Experiment gives CuF2 (P21/c) an ordered moment of 0.75 μB (monoclinic distorted rutile, for Cu, neutron powder diffraction). Calculations on monoclinic CuF<sub>2</sub> with r2SCAN-L yield a local spin moment on Cu of 0.69 μB.